Calculated properties

Ti5WCo4 (space group P4/mmm) by DFT-PBEsol => volume per atom 13.2 Å³/atom
Ni₃AgSn₂Sb (space group Cm, no. 8) by DFT-r2SCAN => volume per atom 17.2 Å³/atom
RbLuO₂ (space group P6₃/mmc, no. 194) by r²SCAN+D3(BJ) => volume per atom 16.0 Å³/atom [measured: RbLuO2 (R-3m): volume 15.98 Å³/atom (diffraction)]
Zr₃Se₂ (space group I4/mmm, no. 139) by PET-MAD-S 1.6 (machine-learned potential) => volume per atom 22.1 Å³/atom
Hf₇TiCo₄Au₄ (space group Cm, no. 8) by SevenNet-0 (machine-learned potential) => volume per atom 18.0 Å³/atom
PuNiC2 (space group Amm2) by DFT-r2SCAN => volume per atom 12.7 Å³/atom
Mg₅STeSe₃ (space group Cm, no. 8) by DFT-HSE06 => volume per atom 26.8 Å³/atom
Cu₄Al (space group P2₁/m, no. 11) by EAM (force field) => volume per atom 11.7 Å³/atom
Fe₆CoNi (space group P4/mmm, no. 123) by DFT (LDA) => volume per atom 10.6 Å³/atom
CuSO₄ (space group P4̄2c, no. 112) by DFT-PBEsol => volume per atom 13.2 Å³/atom [measured: CuSO4 (Pnma): volume 11.30 Å³/atom (diffraction)]
Pb4CdTeS4 (space group Immm) by DFT-PBEsol => volume per atom 25.9 Å³/atom
Pd₅Pt₃Zn₃ (space group Cm, no. 8) by DFT-r2SCAN => volume per atom 14.7 Å³/atom
Ga₂AlAsTe₃ (space group Cm, no. 8) by PET-OMat-S (machine-learned potential) => volume per atom 29.8 Å³/atom
Zn₂PbSiAs₄ (space group Fmm2, no. 42) by PET-OMat-S (machine-learned potential) => volume per atom 24.8 Å³/atom
LaYGa₂ (space group I4/mmm, no. 139) by DFT-PBEsol => volume per atom 23.7 Å³/atom
chalcopyrite GaAlAs2 (space group I-42d) by DFT-r2SCAN => volume per atom 22.8 Å³/atom
Sr₂ZrS₂Te₂ (space group I4/mmm, no. 139) by DFT-PBEsol => volume per atom 28.7 Å³/atom
V8Au (space group I4/mmm) by MACE-MPA-0 (machine-learned potential) => volume per atom 13.8 Å³/atom
CdHg₃Te₄ (space group R3m, no. 160) by Stillinger-Weber (force field) => volume per atom 33.8 Å³/atom
Y₃AgAl₃Ge₂ (space group P6̄2m, no. 189) by DFT-r2SCAN => volume per atom 20.4 Å³/atom
Li3AgGa2Al3 (space group P-62m) by r²SCAN+rVV10 => volume per atom 15.8 Å³/atom
tetragonal SrZrO3 (space group I4/mcm) by MACE-MPA-0+D3(BJ) (machine-learned potential) => volume per atom 14.2 Å³/atom [measured: SrZrO3 (Pnma): volume 13.79 Å³/atom (diffraction)]
In₄GeSb₂S (space group Fmm2, no. 42) by DFT-PBEsol => volume per atom 31.0 Å³/atom
Sb₂GeO₅ (space group Cmc2₁, no. 36) by MACE-MPA-0+D3(BJ) (machine-learned potential) => volume per atom 14.5 Å³/atom
Ag₈AlGa₅ (space group Pm, no. 6) by DFT-PBEsol => volume per atom 16.6 Å³/atom
Pd₂SiGeSe₆ (space group Cm, no. 8) by rev-vdW-DF2 => volume per atom 24.2 Å³/atom
MgCdHg₈S₈Se₂ (space group C2, no. 5) by MACE-MPA-0 (machine-learned potential) => volume per atom 27.4 Å³/atom
SnGe₃S₂TeSe (space group Cm, no. 8) by PET-OMat-S (machine-learned potential) => volume per atom 24.9 Å³/atom
La₂C₂O (space group C2/c, no. 15) by DFT-PBEsol => volume per atom 18.5 Å³/atom
Cs₃K₂AuBi₂ (space group C2/m, no. 12) by DFT-r2SCAN => volume per atom 43.3 Å³/atom
Al₃InN₄ (space group Pm3̄m, no. 221) by SevenNet-0 (machine-learned potential) => volume per atom 9.9 Å³/atom
Ta₂P (space group I4/mcm, no. 140) by DFT-PBEsol => volume per atom 15.3 Å³/atom